DFT results

URu₄B (No. 191) by MACE-MPA-0 (machine-learned potential) => atomic volume 15.1 Å³ per atom
Al₅N₄P (No. 119) by vdW-DF2 => atomic volume 12.6 Å³ per atom
Pd₂CoNiSb₈ (No. 2), +1.5% (001) biaxial strain by SevenNet-0 (machine-learned potential) => atomic volume 22.4 Å³ per atom
Co3PtNi2 (I41/amd) by GGA-PBEsol => atomic volume 11.3 Å³ per atom
Sr2CuPd3P4 (P-4m2) by GGA-PBEsol => atomic volume 17.5 Å³ per atom
Cs₂YScSe₄ (No. 164), +2.4% (11-20) biaxial strain by BEEF-vdW => atomic volume 33.0 Å³ per atom
HfZrTa4Mo2C6 (Pm), -0.75% biaxial strain in the (010) plane by r2SCAN meta-GGA => atomic volume 12.3 Å³ per atom
Sr₃Sc₂O₇ (No. 139) by MACE-MPA-0 (machine-learned potential) => atomic volume 14.8 Å³ per atom
ordered CrSb₀.₂₅P₁.₇₅ (No. 1), 10 GPa by MACE-MPA-0 (machine-learned potential) => atomic volume 12.9 Å³ per atom
Ti₆O (No. 162) by CHGNet 0.3.0 (machine-learned potential) => atomic volume 15.5 Å³ per atom [experiment: volume 15.43 Å³/atom (diffraction)]
V₄WC₄N (No. 166) by r2SCAN meta-GGA => atomic volume 9.2 Å³ per atom
C6N12O16 (P21/c), at 1 GPa by rVV10 => atomic volume 11.1 Å³ per atom [experiment: C6N12O16 (P21/c) at ambient pressure: volume 12.14 Å³/atom (298 K, diffraction)]
SrMg₂Pt (No. 63) by r2SCAN meta-GGA => atomic volume 24.9 Å³ per atom
WPd₁₂ (No. 204) by EAM (force field) => atomic volume 15.9 Å³ per atom
GaAlO3 (Pnma) by GGA-PBEsol => atomic volume 8.9 Å³ per atom
BaV₃O₈ (No. 11) by GGA-PBEsol => atomic volume 13.2 Å³ per atom
Nb₃MoAl₂B₂ (No. 156) by DFT-LDA => atomic volume 14.3 Å³ per atom
TaMo₂B₂ (No. 127), +2.4% (001) biaxial strain by PET-OMat-S (machine-learned potential) => atomic volume 12.3 Å³ per atom
Cd₅HgS₃Te₃ (No. 8), -1.6% (001) biaxial strain by r2SCAN meta-GGA => atomic volume 29.8 Å³ per atom
AuGa2PSe2 (I-4m2) by GGA-PBEsol => atomic volume 22.8 Å³ per atom
CoPt₆In (No. 123), +1% (001) biaxial strain by MACE-MPA-0 (machine-learned potential) (remark: not the ground state) => atomic volume 15.7 Å³ per atom
Nb₇Ge (No. 139) by GGA-PBEsol => atomic volume 17.2 Å³ per atom
Xe (No. 229), 1.5 GPa by DFT-LDA => atomic volume 43.6 Å³ per atom
MAX-phase Ti₂GaN, under uniaxial strain of +1.5% in the [0001] direction by r2SCAN meta-GGA => atomic volume 13.0 Å³ per atom
RhCo₅ (No. 189) by r²SCAN+rVV10 => atomic volume 11.2 Å³ per atom
chalcopyrite CdSnAs₂ (No. 122), -0.75% (110) biaxial strain by PET-OMat-S (machine-learned potential) => atomic volume 29.3 Å³ per atom
SiCoGe (No. 62) by N12 => atomic volume 13.4 Å³ per atom
β-MoGe₂, +1.2% (100) biaxial strain by SG4 => atomic volume 15.0 Å³ per atom [experiment: unstrained MoGe2 (Pnma): volume 15.65 Å³/atom (diffraction)]
HfZr₆N₇ (No. 166), 3 GPa by r2SCAN meta-GGA => atomic volume 11.9 Å³ per atom
C₆H₃Cl₃ (No. 15), 4 GPa by rVV10 => atomic volume 11.9 Å³ per atom
CoSn₂ (No. 140), -0.8% (100) biaxial strain by SevenNet-l3i5 (machine-learned potential) => atomic volume 18.5 Å³ per atom [experiment: unstrained CoSn2 (I4/mcm): volume 18.42 Å³/atom (diffraction)]
BaLuP₂O₈ (No. 164), 4 GPa by r2SCAN meta-GGA => atomic volume 14.9 Å³ per atom